Within r2SCAN, a neutral In vacancy in Zr3Co2In3 (P31m, no. 157) (24-atom simulation cell) is found to have a mean density of states in a window of roughly ±0.4 eV centred on EF of 0.616 states/eV per atom.
A neutral La vacancy in BaLaAl2O6 (Fm-3m, no. 225) (40-atom simulation cell) was studied in r2SCAN, where its mean density of states in a window of roughly ±0.4 eV centred on EF equals 0.750 states/eV per atom.
An As dopant on a Ge site in ScGe (C2/c, no. 15) (1 of 14 replaced) was studied in r2SCAN, where its mean density of states in a window of roughly ±0.4 eV centred on EF equals 0.457 states/eV per atom.
MnGa4 (R-3m, no. 166) was studied in BEEF-vdW, where its mean density of states in a window of roughly ±0.4 eV centred on EF equals 0.365 states/eV per atom and its maximum site-projected spin moment equals 1.146 μ_B. In experiments on MnGa4 (Im-3m), the ordered moment is 0.8 μB (for Mn, at 1.5 K, by neutron powder diffraction, on a polycrystal).
Within SCAN, a Sb dopant on a Ru site in NbRu2Al (Fm-3m, no. 225) (doped with 25% antimony) is found to have a mean density of states in a window of roughly ±0.4 eV centred on EF of 0.421 states/eV per atom.
ScNiAl4 (P21/m, no. 11) was studied in PBEsol (remark: doubtful: it relaxed to a cell whose proportions differ from the given one's by over 8%), where its mean density of states in a window of roughly ±0.4 eV centred on EF equals 0.330 states/eV per atom, its Voigt–Reuss–Hill shear modulus equals 60.39 GPa, its E_VRH equals 151.8 GPa, its νH equals 0.257, its longitudinal sound velocity vl (polycrystalline) equals 7.085 km s⁻¹ and its shear sound speed (polycrystalline) equals 4.051 km s⁻¹.
Within r2SCAN, CrRh2Sb (I4/mmm, no. 139) is found to have a mean density of states in a window of roughly ±0.4 eV centred on EF of 0.513 states/eV per atom and a maximum site-projected spin moment of 3.490 μ_B.
Within BEEF-vdW, Zr substituting for Ta in TiSi3TaC5 (P3m1) (1 in 4) is found to have a mean density of states in a window of roughly ±0.4 eV centred on EF of 0.204 states/eV per atom.
Ti3Ir2Ge3 (P-62m) was studied in LDA, where its mean density of states in a window of roughly ±0.4 eV centred on EF equals 0.620 states/eV per atom.
La3Pt2NiIn3 (P31m, no. 157) was studied in SOGGA (remark: doubtful: the average over energy may be far from the value at the Fermi level itself, and can even change the other way), where its mean density of states in a window of roughly ±0.4 eV centred on EF equals 0.680 states/eV per atom.
Within PBEsol, SrY3Co (R-3m, no. 166) is found to have a mean density of states in a window of roughly ±0.4 eV centred on EF of 1.250 states/eV per atom.
NbMo2C3 (P-62c) was studied in OFR2, where its mean density of states in a window of roughly ±0.4 eV centred on EF equals 0.464 states/eV per atom and its ΔH_mix relative to MoC (P-6m2) and NbC (P-6m2) equals 1.555 meV/atom.
Within HSE06, Hf substituting for Ti (12-fold site) in Ti6Ga2P (P-62m) (1 in 18) is found to have a mean density of states in a window of roughly ±0.4 eV centred on EF of 0.610 states/eV per atom.
A neutral In vacancy in AuIn (P21/m, no. 11) (24-atom simulation cell) was studied in HSE06, where its mean density of states in a window of roughly ±0.4 eV centred on EF equals 0.291 states/eV per atom.
Within HSE06, a Hg dopant on an In site in Sr2Cu3InGe4 (P-4m2, no. 115) (1 of 4 replaced) is found to have a mean density of states in a window of roughly ±0.4 eV centred on EF of 0.283 states/eV per atom.
A Ta dopant on a Cr site in alpha-TiCr2 (1 of 16 replaced) was studied in MS-B86bl, where its mean density of states in a window of roughly ±0.4 eV centred on EF equals 0.706 states/eV per atom.
A neutral La vacancy (site 1 of 2) in La3ZnO6 (Cmc21, no. 36) (40-atom simulation cell) was studied in BEEF-vdW, where its mean density of states in a window of roughly ±0.4 eV centred on EF equals 0.947 states/eV per atom.
Ca2Ag (I4/mmm, no. 139) was studied in rMS-RPBEl, where its mean density of states in a window of roughly ±0.4 eV centred on EF equals 0.803 states/eV per atom.
Within WC, a neutral B interstitial in AuNiSb (F-43m) (24-atom cell) is found to have a mean density of states in a window of roughly ±0.4 eV centred on EF of 0.482 states/eV per atom.
Within r2SCAN, a neutral Ti vacancy (next to 7 Rh and 1 Ti) in Ti4Rh3 (R-3, no. 148) (28-atom simulation cell) is found to have a mean density of states in a window of roughly ±0.4 eV centred on EF of 0.956 states/eV per atom.
1T-SiTe2 was studied in LDA (VWN) (remark: doubtful), where its mean density of states in a window of roughly ±0.4 eV centred on EF equals 0.438 states/eV per atom.
Hf7ZrC2N2 (C2, no. 5) was studied in vdW-DF-cx, where its mean density of states in a window of roughly ±0.4 eV centred on EF equals 0.477 states/eV per atom.
A neutral Al vacancy (site 3 of 3) in Ca2YAl9 (R-3m) (48-atom cell) was studied in r2SCAN, where its mean density of states in a window of roughly ±0.4 eV centred on EF equals 0.401 states/eV per atom.
Within HSE03, a neutral Mg vacancy in MgYAgCu (F-43m, no. 216) (32-atom simulation cell) is found to have a mean density of states in a window of roughly ±0.4 eV centred on EF of 0.603 states/eV per atom.